Calculated properties

When Y2NF2Br in P-6m2 (at 1.5 GPa) is calculated with HSE06@PBE, the calculated smallest direct gap is 4.078 eV.
We ran DFT-PBE on trigonal BaAlSiH in P3m1 (-1% biaxial strain in the (0001) plane) and found that its lowest optical phonon at the zone centre (negative if imaginary) is 136.6 cm⁻¹.
We ran DFT-PBE on SnGeSi2O8 in C2 (+1.5% biaxial strain in the (001) plane) and found that its longest distance from O to its first shell of neighbours is 1.758 Å and its strain normal to the (001) plane is -0.475 %.
When rhombohedral ordered Cd0.2Zn0.8S0.8Se0.2 in R3m (+1.5% biaxial strain in the (0001) plane) is calculated with DFT-PBEsol, the mean electron mass is 0.14 m_e.
When tetragonal MnSn in P4/mmm is calculated with DFT (r2SCAN) (remark: doubtful: it includes the strain energy of another functional's geometry), the energy of formation is 0.1 eV/atom.
We ran PET-OMat-S (machine-learned potential) on YScN2 in Cm and found that its shear modulus (Hill average) is 126.3 GPa, its Young's modulus (Hill average) is 303.3 GPa, its highest zone-centre vibration of the computed cell is 594.0 cm⁻¹, its energy relative to the C2/m order is -3.211 meV/atom, its Poisson's ratio (Hill average) is 0.200 and its longitudinal speed of sound in a polycrystal is 8.123 km/s.
We ran DFT (r2SCAN) on Ba2BiNbO6 in Amm2 (at 7.5 GPa) (remark: doubtful: the k-mesh, or the interpolation on it, may be too coarse) and found that its longest distance from O to its first shell of neighbours is 2.151 Å and its change in volume is -10.15 %.
When cubic FeNi in Pm-3m is calculated with DFT-PBEsol, the volume is 11 Å³/atom. When FeNi (P4/mmm) is measured, the volume is 11.49 Å³/atom (diffraction).
When trigonal ordered Sn0.125Ge0.875 in P3m1 is calculated with DFT-PBEsol, the volume is 24 Å³/atom.
We ran vdW-DF-cx on tetragonal ordered Cs0.5Rb0.5GeBr3 in P4/mmm and found that its calculated smallest direct gap is 0.669 eV.
When orthorhombic TiVO4 in Pmn21 (+0.5% biaxial strain in the (001) plane) is calculated with DFT-PBEsol, the lattice constant a is 2.889 Å, the lattice constant b is 9.216 Å, the lattice constant c is 4.540 Å, the density is 4.474 g/cm³, the mean distance to the nearest neighbour is 1.902 Å and the shortest distance from Ti to its first shell of neighbours is 1.919 Å.
We ran DFT-PBE on trigonal ordered Si0.5Ge0.25Sn0.25 in P3m1 (+2.4% biaxial strain in the (10-10) plane, other dimensions held) and found that its density of states within about 0.2 eV of the Fermi level is 0.031 states/eV per atom, its energy relative to the unstrained cell is 12.97 meV/atom and its mean in-plane stress, positive in tension is 3.377 GPa.
We ran DFT (r2SCAN) on cubic Ca3In in Fm-3m (+1.5% biaxial strain in the (111) plane, other dimensions held) and found that its density of states within about 0.2 eV of the Fermi level is 0.656 states/eV per atom, its mean Fermi velocity is 4.396 10⁵ m/s, its energy relative to the unstrained cell is 3.186 meV/atom and its mean in-plane stress, positive in tension is 0.984 GPa.
We ran DFT-PBEsol on NiAs-type CrTe (no spin) and found that its density of states within about 0.4 eV of the Fermi level is 1.037 states/eV per atom.
When tetragonal ordered Sc0.5In0.5N in I41/amd is calculated with DFT-PBEsol, the mean electron mass is 0.21 m_e.
When tetragonal PbCl2 in P42/mnm is calculated with GLLB-SC, the calculated band gap is 5.2 eV. Experimentally, PbCl2 (orthorhombic, Pnma) has a band gap of 4.86 eV (5 K, from n=1 and n=2 excitons, assumed hydrogenic, exciton series).